First-principles data

formula; symmetry; system; theory; remark; cell volume per atom [Å3/atom]; measured
Mo3Ir2; P4/mmm; -; DFT-PBEsol; -; 14.8; -
BaSrHf2O6; Fm-3m; -; MS1; -; 14.2; -
HfZrTi2Pd2; P4mm; -; SevenNet-0 (machine-learned potential); -; 18.3; -
PdPtBi2O8; P2/m; -; PET-OMAD-S (machine-learned potential); -; 12.9; -
C6H4ClNO; P21; under biaxial strain of -2% in the (100) plane; r2SCAN+D3(BJ); -; 11.2; -
TiRu6Si5; Cmmm; uniaxially strained by -0.5% along [010]; DFT (r2SCAN); -; 12.6; -
CoPtPd2; Pmm2; -; DFT (r2SCAN); -; 14.2; -
chi-WCo3; -; under biaxial strain of +1.2% in the (0001) plane; HSEsol; doubtful; 11.4; unstrained WCo3 (P63/mmc): volume = 11.69 Å³/atom (diffraction)
TaWB; P4/mbm; -; DFT-PBEsol; -; 12.7; -
matlockite-type BaFBr; P4/nmm; -; PBEsol+D3; -; 24.3; volume = 25.20 Å³/atom (diffraction)
BaPd; Pnma; -; SevenNet-l3i5 (machine-learned potential); -; 31.1; -
Sc4RuAg3; P4/mmm; -; r2SCAN-L; -; 19.1; -
Zr2MnFeIr2Al2; P-4m2; -; PET-OMat-S (machine-learned potential); -; 15.1; -
C2H12N12O4; C2/c; at 4 GPa; r2SCAN+D4; -; 8.0; C2H12N12O4 (C2/c) at ambient pressure: volume = 9.21 Å³/atom (173 K, diffraction)
Cd2Zn3S2Te3; R3m; -; hybrid DFT (HSE06); -; 27.5; -
C10F8; P21/c; -; PET-MAD-S 1.6+D3(BJ) (machine-learned potential); -; 12.1; volume = 11.76 Å³/atom (100 K, diffraction)
Ni3GaVSe8; R3m; -; PET-OMat-S (machine-learned potential); -; 20.0; -
Hf4MoS8Te2; P3m1; -; rVV10; -; 23.4; -
Mn3Ag2; I4/mmm; -; optB86b-vdW; doubtful; 14.0; -
MgZrF6; P4/mmm; under biaxial strain of +1.6% in the (001) plane; DFT (r2SCAN); -; 17.2; -
IrCoRhAl4; Amm2; -; PET-OMat-S (machine-learned potential); -; 14.4; -
Hg2Zn3Se4Te; R3m; at 4 GPa; DFT (r2SCAN); -; 25.0; -
RuFeCoGa; P42/mmc; -; DFT (r2SCAN); -; 12.5; -
zircon-type ScVO4; -; under biaxial strain of +1% in the (001) plane; hybrid DFT (HSE06); -; 11.9; unstrained ScVO4 (I41/amd): volume = 11.72 Å³/atom (diffraction)
Sr2Zn4Ga3Sn; P-4m2; at 2 GPa; DFT (r2SCAN); -; 20.5; -
A15 V3Au; -; uniaxially strained by -1% along [001]; MS-PBEl; -; 14.1; unstrained V3Au (Pm-3m): volume = 15.57 Å³/atom (diffraction)
AgNi4Sn; F-43m; -; SevenNet-l3i5 (machine-learned potential); -; 13.6; -
Hf2ZrSiC4; P3m1; P3m1 order with 30% unlike pairs; DFT-PBEsol; -; 14.4; -
Fe3SnS2; P63/mmc; -; r2SCAN+rVV10; -; 17.9; -
Y2O3; Pbca; -; DFT-PBEsol; -; 14.0; Y2O3 (Ia-3): volume = 15.07 Å³/atom (298 K, diffraction)
C2I4O2Pt2; C2/c; at 4 GPa; rVV10; -; 23.8; -
ZrTaC2; P-3m1; -; DFT (LDA); -; 11.6; -